C16H8N4 (P21/c): calculated and measured properties

### Volume
| source | value | notes |
|---|---|---|
| r2SCAN+rVV10 | 9.98 Å³/atom | calculated |
| lab | 10.64 Å³/atom | 296 K, diffraction |